With r²SCAN50, we obtain for orthorhombic GaAl<sub>3</sub>P<sub>2</sub>As<sub>2</sub> (space group Pmm2) (at 1.5 GPa) a calculated VBM–CBM gap of 4.13 eV.

With DFT-PBEsol, we obtain for L12 Ni3Fe (space group Pm-3m) (+2.4% biaxial strain in the (001) plane) (remark: without LO-TO splitting) a highest phonon wavenumber at q = 0 (without LO–TO splitting) of 283 cm^-1.

With rev-vdW-DF2, we obtain for 2H-WSe<sub>2</sub> (+1.5% biaxial strain in the (0001) plane) an E<sub>strain</sub> of 5.778 meV atom⁻¹ and an average in-plane stress (σ<sub>xx</sub> + σ<sub>yy</sub>)/2 (tensile > 0) of 3.181 GPa.

With HISS, we obtain for TiHf2NbC4 (space group Pmm2) a volume per atom of 11.4 A^3/atom.

With DFT-r2SCAN, we obtain for orthorhombic SrSnO<sub>3</sub> (space group Cmcm) a volume per atom of 13.2 A^3/atom. As measured, SrSnO3 (Pnma) has a volume of 13.13 Å³/atom (diffraction).

Calculations on orthorhombic BaCa<sub>2</sub>FeO<sub>5</sub> (space group Immm) with DFT-PBEsol (remark: doubtful) yield a volume per atom of 12.9 A^3/atom.

With DFT-r2SCAN, we obtain for rhombohedral CdHgZn<sub>5</sub>S<sub>7</sub> (space group R3m) a lowest zone-centre optic mode frequency (negative when imaginary) of 22.06 cm^-1.

Calculations on tetragonal La<sub>2</sub>Pd<sub>2</sub>PSbO<sub>2</sub> (space group P4mm) with DFT-PBEsol yield a volume per atom of 18.6 A^3/atom.

Calculations on hexagonal La<sub>3</sub>CuAl<sub>3</sub>Si<sub>2</sub> (space group P-62m) with HSE03 yield a D(E) averaged from about 0.2 eV below to about 0.2 eV above E<sub>F</sub> of 0.459 states/eV per atom.

With DFT-PBEsol, we obtain for Ta2WCN2 (space group Amm2) a longitudinal wave speed c<sub>L</sub> in a polycrystal of 6.889 km s⁻¹, a S-wave velocity of the polycrystalline material of 4.155 km s⁻¹ and a Debye temperature derived from elastic moduli of 624.1 K.

With DFT-PBEsol, we obtain for cubic Ti<sub>5</sub>Mo<sub>3</sub> (space group Im-3m) a lowest zone-centre optic mode frequency (negative when imaginary) of -35.70 cm^-1.

With DFT-PBEsol, we obtain for monoclinic In<sub>2</sub>TaNbO<sub>8</sub> (space group P2) (-1.5% biaxial strain in the (010) plane) a total (electronic + ionic) dielectric constant of 18.8.

With SCAN+rVV10, we obtain for monoclinic K<sub>2</sub>HOCl (space group P2<sub>1</sub>/m) (+2% uniaxial strain along [001], other dimensions held) a calculated VBM–CBM gap of 4.28 eV.

Calculations on tetragonal Hf<sub>3</sub>Pd<sub>2</sub>Zn (space group P4mm) with DFT-r2SCAN yield a volume per atom of 17.9 A^3/atom.

With PBE0+SOC, we obtain for monoclinic Ba<sub>6</sub>SSe<sub>3</sub>Te<sub>2</sub> (space group C2/m) a calculated VBM–CBM gap of 2.95 eV.

Calculations on monoclinic Sn<sub>2</sub>Cd<sub>3</sub>S<sub>2</sub>Te<sub>3</sub> (space group C2/m) (on the lattice of Sn2Ge3S2Te3) with DFT-PBEsol yield a D(E) averaged from about 0.2 eV below to about 0.2 eV above E<sub>F</sub> of 0.139 states/eV per atom.